Within r2SCAN, quasi-harmonic to first order, hexagonal rhenium diboride (#194) is found to have a direction-averaged linear expansion coefficient α<sub>L</sub>(300 K) computed with the r2SCAN functional of 3.9 ppm/°C, a linear thermal expansivity α averaged from 300 K to 1000 K using the r2SCAN meta-GGA of 5.4 ppm/°C, an average Grüneisen parameter at 300 K (r2SCAN) of 1.38 and a constant-volume thermal pressure coefficient at 300 K from the r2SCAN functional of 3.93 MPa/K. Measurements on ReB2 (P63/mmc) find a linear thermal expansion coefficient of 4.8 10⁻⁶/K (along c, 300 K, high-temperature X-ray powder diffraction). Within r2SCAN, quasi-harmonic to first order, lutetium indium carbide (Lu<sub>3</sub>InC) (#221) is found to have a direction-averaged linear expansion coefficient α<sub>L</sub>(300 K) computed with the r2SCAN functional of 8.0 ppm/°C, a linear thermal expansivity α averaged from 300 K to 1000 K using the r2SCAN meta-GGA of 8.5 ppm/°C, an average Grüneisen parameter at 300 K (r2SCAN) of 1.26 and a constant-volume thermal pressure coefficient at 300 K from the r2SCAN functional of 2.21 MPa/K.